With PBEsol+DMFT, we obtain for Fe5Co3 in P4/mmm a maximum dynamically screened moment of a d shell in the paramagnetic state of 2.265 μ_B and a largest instantaneous d-shell moment m_inst of 2.592 μ_B.
Calculations on the (001) facet of Sc3As2S in Immm (11.3 Å film) with DFT-r2SCAN yield a work function of 4.07 eV.
With DFT-r2SCAN, we obtain for Ca3ScNBiSb in C2/c a volume of 24.8 A^3/atom.
Calculations on a two-dimensional crystal of chlorothiodithiazyl chloride in P2_1 (2 layers) with HSE06+D3 yield an electron effective mass of 0.93 mₑ.
Calculations on Pd3Ag2Hg2 in C2/c with DFT-PBEsol yield a density of electronic states g(E) within roughly 0.4 eV on either side of the Fermi level of 0.339 states/eV per atom.
With HSE06+D3, we obtain for titanium(II) bromide in C2/m a volume of 23.5 A^3/atom.
With WC, we obtain for the (010) facet of OI-hafnium(IV) oxide (15.0 Å film) (remark: doubtful: it includes the strain energy of another functional's geometry) a surface energy γ of 1.99 J m-2.
Calculations on a (100)-oriented film of SrMg2Ag4 (about 11 Å thick (on the ordered crystal's own axes), with Pd for the outermost Ag) with DFT-HSE06 (remark: doubtful) yield a density of electronic states g(E) within roughly 0.2 eV on either side of the Fermi level of 0.307 states/eV per atom.
Calculations on the (100) facet of W3Mo in P4/nmm (4.7 Å film) with DFT-PBEsol yield a work function of 4.09 eV.
Calculations on an I-on-Te substitution (ITe) (next to 1 Pd, 2 Pt and 1 Se) in PtPdTe2Se2 in Pc (1 in 8) with rev-vdW-DF2 (remark: doubtful: it includes the strain energy of another functional's geometry) yield a substitution energy E_sub of 0.26 eV.
With DFT (LDA), we obtain for Sc2Fe3Al in P63/mmc a density of electronic states g(E) within roughly 0.4 eV on either side of the Fermi level of 1.071 states/eV per atom, an electron spin polarization in an energy window around EF of -15.08 % and a largest atomic spin magnetic moment of 1.435 μ_B.
With DFT-r2SCAN, we obtain for the (11-20) facet of BaNi3 in R-3m (4.1 Å film) an average nearest-neighbour interatomic distance of 2.455 Å, a distance between the top and bottom atomic planes of the slab of 2.559 Å and a separation of the closest pair of atoms of 2.287 Å.
Calculations on a neutral Rh interstitial in Rb2KRhCl6 in P-3m1 (30-atom cell, from the pure elements) with DFT-r2SCAN yield an E_f of 2.84 eV.
With MACE-MPA-0 (machine-learned potential), we obtain for Ti5Ni3 in Im-3m a polycrystalline shear modulus in the Voigt-Reuss-Hill approximation of 38.23 GPa, a polycrystalline Young's modulus (Hill) of 104.7 GPa, a single-crystal elastic constant C11 of 176.7 GPa, a single-crystal elastic constant C12 of 112.5 GPa, a single-crystal elastic constant C44 of 42.98 GPa and a Poisson's ratio (Voigt–Reuss–Hill average) of 0.370.
With DFT-PBEsol, we obtain for the (11-20) facet of BaGaSnH in P3m1 (9.0 Å film) an ionisation energy of 3.80 eV.
Calculations on Li2CoCrO4 in P2/m with DFT-HSE06 yield a computed widest DOS gap near the Fermi level EF of 3.521 eV, a computed HOMO-LUMO gap of 3.521 eV and a largest atomic spin magnetic moment of 2.817 μ_B.
Calculations on a neutral S vacancy in CaSO4 in P6422 (54-atom cell) with DFT-HSE06 (remark: doubtful: the result may have an error that comes from the set-up or the analysis) yield an average outward movement of the atoms coordinating the defect site of -0.157 Å.
When undoped ScVO4 (I41/amd) is measured, the optical gap is 3.49 eV (77 K, lowest band of the luminescence excitation spectrum). Calculations on Nb substituting for Sc in zircon-type ScVO4 in I41/amd (1 in 6) with DFT-r2SCAN yield a computed widest DOS gap near the Fermi level EF of 2.890 eV and a computed HOMO-LUMO gap of 0.000 eV.
Calculations on Y8Ag2Ga in C2/m with DFT-r2SCAN yield a cell parameter a of 17.94 Å, a b-axis lattice constant of 5.205 Å, a lattice constant c of 6.932 Å, a crystallographic density Dx of 5.375 g cm⁻³, an average nearest-neighbour interatomic distance of 2.928 Å and a conventional-cell β of 107.9 °.
Calculations on SrCaIrRh3 in R3m with DFT-PBEsol yield a density of electronic states g(E) within roughly 0.4 eV on either side of the Fermi level of 1.108 states/eV per atom and a mixing energy relative to Ca2IrRh3 and Sr2IrRh3 in the R-3m structure of 10.55 meV per atom.
Calculations on a neutral Ru vacancy in Ru2Pt2NiAl5 in P4/mmm (40-atom cell) with DFT-r2SCAN yield a density of electronic states g(E) within roughly 0.4 eV on either side of the Fermi level of 0.332 states/eV per atom.
Calculations on K2AuBr4 in P4/mmm with DFT-PBEsol yield a formation energy of -1.19 eV/atom.
Calculations on the (11-20) facet of InAuSb2 in P3m1 (8.6 Å film) with DFT-r2SCAN yield an average nearest-neighbour interatomic distance of 2.686 Å, a distance between the top and bottom atomic planes of the slab of 7.851 Å and a separation of the closest pair of atoms of 2.623 Å.
With DFT-HSE06, we obtain for a neutral Cu-on-Si antisite defect (CuSi) in Cu2PdSiTe4 in I-42m (32-atom cell, from the pure elements) (remark: doubtful: it includes the strain energy of another functional's geometry) an E_f of 0.81 eV.
Experimentally, ScS (Fm-3m) has a formation enthalpy of -413 kJ/mol, or -2.14 eV/atom (powder, 298 K, mass-loss Knudsen effusion). With BEEF-vdW, we obtain for scandium monosulphide in P6_3/mmc (remark: doubtful: it includes the strain energy of another functional's geometry) a formation energy of -1.92 eV/atom.
With DFT-r2SCAN, we obtain for Ti2TaNi2Al5 in P4/mbm a cell parameter a of 8.645 Å and a lattice constant c of 3.924 Å.
With DFT-PBEsol, we obtain for a neutral Ba vacancy (VBa) in BaAlSnH in P3m1 (36-atom cell, from the pure elements) an E_f of 4.55 eV.
With DFT-HSE06, we obtain for the (11-20) surface of LiAgC2 in P-6m2 (9.4 Å film) a computed band gap Eg of 2.65 eV.
Calculations on the (101) surface of Nb5Ir4Pd in P4/mmm (8.4 Å film) with DFT-HSE06 yield a computed band gap Eg of 0.00 eV.
Calculations on a Sb-on-Sn substitution (SbSn) (site 1 of 3) in CdSn5Te6 in C2/m (1 in 15) with DFT-r2SCAN (remark: doubtful) yield a substitution energy E_sub of 0.71 eV.
With DFT-r2SCAN, we obtain for a Pb-on-Bi substitution (PbBi) in YTl2BiS4 in P2/m (1 in 4) a cell parameter a of 7.128 Å, a b-axis lattice constant of 4.070 Å, a lattice constant c of 7.727 Å, a mean dopant-site bond length (CN = 6) of 2.929 Å and an atomic volume change ΔΩ/Ω0 of -0.576 %.
Calculations on the (11-20) surface of Ga4BP4Sb in R3m (3.8 Å film) with DFT-HSE06 yield a computed smallest direct gap of 2.023 eV.